| Formula | Space group | Case | Method | Result |
|---|---|---|---|---|
| AuTaTe3 | Cmcm | - | GGA-PBE | energy of formation -0.2 eV per atom |
| CaMgZnBi2 | P3m1 | - | r2SCAN meta-GGA | density 6.35 g/cm³; energy above competing phases 23 meV/atom; cohesive energy 2.50 eV/atom |
| La3Co11Si4 | P-62m | - | GGA-PBE | energy of formation -0.4 eV per atom |
| LuBiO2Cl2 | P4mm | - | r2SCAN meta-GGA | volume 17 Å³ per atom |
| vacancy-ordered double perovskite rubidium hexabromostannate | - | - | HSEsol | theoretical least direct gap 2.37 eV; theoretical band gap with spin-orbit coupling 2.26 eV; density 4.24 g/cm³; energy above competing phases -79 meV/atom |
| YRhGa | Pnma | - | r2SCAN meta-GGA | net moment 0.0 μB per atom |
| Sc3NiPd2Ga3 | P-62m | - | r2SCAN meta-GGA | shear modulus 36 GPa; Young's modulus 99 GPa |
| LaZnSn2 | I4/mmm | - | r2SCAN meta-GGA | energy of formation -0.6 eV per atom |
| silver pertechnetate (AgTcO4) | I-42m | - | HSE06 hybrid DFT | theoretical least direct gap 2.21 eV |
| dicalcium cuprate (Ca2CuO3) | Immm | double counting: following, kelvin: 600 | PBEsol+DMFT at 600 K | magnetic ions' share of the states at the poorer edge of the gap by DMFT, taken as 0 if there is no gap or a wide band sets it 47 % |
| Li2CoFe3O6 | C2/m | - | r2SCAN+U | energy of formation -1.7 eV per atom |
| potassium tetrabromoplatinate(II) (K2PtBr4) | P4/mmm | - | r2SCAN+rVV10 | density 4.33 g/cm³; energy above competing phases 36 meV/atom; cohesive energy 3.25 eV/atom |
| PmMgZn4 | F-43m | - | r2SCAN meta-GGA | density 6.58 g/cm³; energy above competing phases 87 meV/atom; states at Fermi level 0.29 per eV per atom |
| Ra3Cd2O3S2 | R3m | - | r2SCAN+rVV10 | density 6.85 g/cm³; energy above competing phases 29 meV/atom; cohesive energy 4.20 eV/atom |
| LiBe4AlN4 | C2/c | - | r2SCAN meta-GGA | density 3.02 g/cm³; energy above competing phases 22 meV/atom; cohesive energy 5.16 eV/atom |
| LuVGe | P4/nmm | - | r2SCAN meta-GGA | theoretical band gap 0.0 eV |
| RbMnVS4 | I-4 | - | GGA-PBE | density 2.67 g/cm³; cohesive energy 4.07 eV/atom |
| BaVO3 | P63/mmc | - | r2SCAN meta-GGA | energy of formation -3.0 eV per atom |
| NiTcO3 | P-1 | - | r2SCAN+U | largest atomic moment 1.64 μB; magnetisation 0.00 T; lead of parallel spins over the best other order -108 meV per magnetic atom |
| diaspore (AlO(OH)) | Pnma | - | r2SCAN meta-GGA | net moment 0.0 μB per atom |
| Lu3B16 | Amm2 | - | r2SCAN meta-GGA | density 5.97 g/cm³; energy above competing phases 92 meV/atom; cohesive energy 6.29 eV/atom; states at Fermi level 0.15 per eV per atom |
| Co3PtH | Pm-3m | double counting: fixed, kelvin: 600 | PBEsol+DMFT at 600 K with a fixed double counting, paramagnetic | paramagnet's gap by DMFT 0.0 eV; mass enhancement by DMFT 2.3; electronic heat capacity coefficient γ by DMFT, per formula unit 76.3 mJ/(mol K²); paramagnet's largest lasting local moment along one axis by DMFT 0.9 μB; largest instantaneous local moment along one axis by DMFT 1.63 μB |
| InTaS2 | P-3m1 | - | r2SCAN+rVV10 | energy of formation -1.0 eV per atom |
| PbMo3Se3 | P63/m | - | a Pourbaix diagram (r2SCAN, with tabulated energies of ions and oxides) | share of its atoms other than O and H that dissolve or leave as gas at pH 0 and 0 V 29 %; volume of the solids with oxygen that it turns into at pH 0 and 0 V, over its own 0.0; driving force to decompose in water at pH 0 and 0 V 0.54 eV per atom |
| ZrMn6Sn6 | P6/mmm | - | r2SCAN+rVV10 | net moment 0.0 μB per atom |
| AgZnVO4 | Pc | - | r2SCAN meta-GGA | volume 15 Å³ per atom |
| LiAl4 | F-43m | - | r2SCAN meta-GGA | net moment 0.0 μB per atom |
| ThFeH3 | Cmcm | - | GGA-PBEsol | energy of formation -0.4 eV per atom |
| Ag4Sn3Se5 | R-3m | - | GGA-PBE | energy of formation -0.2 eV per atom |
| ScCoBe | Cmcm | - | r2SCAN meta-GGA | volume 13 Å³ per atom |
| Ta2SeI6 | P-1 | - | HSE06 hybrid DFT | theoretical band gap 1.1 eV |
| SbAsTe2Se | R3m | - | r2SCAN+D4 | volume 29 Å³ per atom |